DFT results

According to SCAN, HfZrAl6 in Cmcm has an average DOS within approximately ±0.4 eV of the Fermi level of 0.281 states/eV per atom. According to PET-OMat-S (machine-learned potential), the (010) surface of TiGeSi in No. 43 (10.8 Å film) has a specific surface energy of 1.50 J/m². At the GGA-PBEsol level, a sheet of HfSSe in P3m1 (2 layers) (remark: doubtful) shows a conduction band minimum below the vacuum level of 5.32 eV. At the LDA level, As substituting for Te in WSeTe in P63mc (1 in 8) (remark: doubtful: it includes the strain energy of another functional's geometry) shows a substitution energy of 0.51 eV. According to LAK, the V_Te (q = 0) defect in Hf3S2Se3Te in No. 156 (36-atom cell) (remark: doubtful) has an average DOS within approximately ±0.4 eV of the Fermi level of 0.213 states/eV per atom. According to LDA, the (110) surface of rock-salt ScN in No. 225 (15.8 Å film) (remark: doubtful) has an average DOS within approximately ±0.2 eV of the Fermi level of 0.040 states/eV per atom. At the PBE+D3(BJ) level, In3Ga3Se4Te2 in No. 8 shows an average spacing between neighboring layers of 8.245 Å. According to optB88-vdW, Sb substituting for W in δ-WN in P-6m2 (5.56% Sb) has an average DOS within approximately ±0.4 eV of the Fermi level of 0.423 states/eV per atom. According to LDA, the (100) surface of ordered Sc0.6Ga0.4N in No. 12 (3.5 Å film) has a calculated band-gap energy of 0.25 eV. According to MACE-MPA-0 (machine-learned potential), the (110) surface of CoPd2Ni in No. 25 (8.5 Å film) has a specific surface energy of 1.52 J/m². According to MACE-MPA-0+D3(BJ) (machine-learned potential), a nanosheet of SnSSe in No. 10 (2 layers) has a cleaving energy of 0.36 J/m². In experiments on W (Im-3m), the plasma energy is 6.4 eV. In experiments on W (Im-3m), the product of resistivity and mean free path is 10.1 10⁻¹⁶ Ω m² (film, by Fuchs' model, Fuchs-Sondheimer fit of resistivity against thickness). At the WC level, alpha-W shows an average DOS within approximately ±0.4 eV of the Fermi level of 0.491 states/eV per atom, a free-carrier plasma energy averaged over all directions of 7.517 eV and a (ρλ)_avg over directions of 8.309 10⁻¹⁶ Ω m². According to GGA-PBEsol, the (110) surface of 3C-SiC (4.6 Å film, hydrogen-capped) has a conduction band minimum below the vacuum level of 2.68 eV. At the LDA+SOC level, the (11-20) surface of GaAlNAs in No. 156 (7.1 Å film) shows an E_vac − E_VBM of 5.16 eV. In experiments on AgO4I (I41/a), the volume is 14.51 Å³/atom (diffraction). According to GGA-PBEsol, AgO4I in No. 121 has a cell volume per atom of 15.4 A^3/atom. In experiments on BaSrZnWO6 (Fm-3m), the band gap is 3.5 eV (powder, 295 K, diffuse reflectance). At the HSE level, BaSrZnWO6 in No. 216 shows a calculated band-gap energy of 3.97 eV. According to GGA-PBE, the (001) surface of rock-salt TiN in No. 225 (8.5 Å film) has an average DOS within approximately ±0.2 eV of the Fermi level of 0.529 states/eV per atom. At the LDA level, a nanosheet of In3Ga3Se2Te4 in No. 8 (2 layers) (remark: doubtful) shows a conduction band minimum below the vacuum level of 4.32 eV. At the PBE+D3(BJ) level, a nanosheet of InS in No. 194 (4 layers) shows a cleaving energy of 0.29 J/m². According to GGA-PBE, a neutral Cu-on-Al antisite in AuCuAl4 in I422 (24-atom cell, from the pure elements) (remark: doubtful: it includes the strain energy of another functional's geometry) has an E_f of 0.44 eV. According to PBE+D3(BJ), NbWS4 in Cm has an average DOS within approximately ±0.2 eV of the Fermi level of 0.447 states/eV per atom. According to GGA-PBE, ordered Mg0.5Zn0.5In2S4 in No. 216 has a max. Γ phonon freq. (computed cell) of 343.0 1/cm, an energy of mixing ΔE_mix (reference states: MgIn2S4 and ZnIn2S4, both in space group Fd-3m) of 1.441 meV/atom, a Voigt–Reuss–Hill shear modulus of 25.68 GPa, a Young's modulus E in the Hill approximation of 68.18 GPa, a Poisson's ratio from the Hill-averaged bulk and shear moduli of 0.327 and an isotropic aggregate V_P of 4.866 km/s. At the revPBE level, the (010) surface of TiNbAl4 in No. 38 (5.9 Å film) shows an average DOS within approximately ±0.2 eV of the Fermi level of 0.749 states/eV per atom. At the r²SCAN level, the Ta_Nb (q = 0) defect (next to 2 As and 4 P) in ordered Ta0.25Nb0.75As0.25P0.75 in No. 25 (32-atom cell, from the pure elements) shows an E_f of 0.22 eV.